Computed values

HSE06+D3 predicts that Br1 Cl1 Zr1 (space group #164) has a volume of 21.9 Å3/atom. Our DFT code (PBE, 216 sites) and PyCCE predicts that the 3C-SiC NV⁻ colour centre at isotopic concentrations of 0.5% ²⁹Si and 3.6% ¹³C has a Fermi contact hyperfine coupling a of ¹³C at C1 of 53.0 MHz, a nuclear-spin quantum memories per color center of 0.510 and a free-induction decay time T2* of 1.27 µs. r²SCAN gives D022 niobium trialuminide a magnetic moment of 0.00 μ_B/atom. GGA-PBE gives As1 Cu2 (space group #129) a formation energy of 0.02 eV atom⁻¹. GGA-PBEsol predicts that a 0.8 µm layer of doped (1 × 10¹⁵/cm³) Ga4P3Sb has a formation energy relative to the binaries of 60.5 meV/atom. drift-diffusion with the PBEsol/HSE06 barrier gives TiN on a 2.5 nm/0.5 nm HfO2/SiO2 gate dielectric (2 O-plane N, 2 contact-plane Sc) a VGS(th) of -0.337 V and a channel sheet carrier density of 17.9 10¹²/cm². r2SCAN+rVV10 predicts that magnesium selenite (MgSeO3) (space group #148) has a formation energy of -1.81 eV atom⁻¹. As measured, MgSeO3 (amorphous) has a formation enthalpy of -892.22 kJ/mol (298 K). r2SCAN+rVV10 predicts that Ru1 Th1(100) (space group #221) (another cut) has a specific surface energy of 1.83 J m-2. VASP (PBEsol with hybrid band edges) gives SnO with Na impurities at 10^19.7 cm⁻³, grown at 440 °C under conditions corresponding to 1 on a scale from anion-poor (0) to anion-rich (1) a log10 of the hole concentration in cm⁻³ of 19.61, a decimal logarithm of the compensation charge density in cm⁻³ of 15.36 and a chemical-potential supersaturation of 0.316 eV. GGA-PBE predicts that Mg1 Pb1 Y1 (space group #139) has a calculated band-gap energy of 0.00 eV. r²SCAN predicts that BiAsO4 (space group I41/amd) has a volume of 14.2 Å3/atom. In the lab, BiAsO4 (P21/c) shows a volume of 13.35 Å³/atom (diffraction). HSE gives lithium gallate (LiGaO2) (space group #227) a calculated band-gap energy of 5.80 eV. Experiment gives LiGaO2 (Pna21) a band gap of 5.2 eV.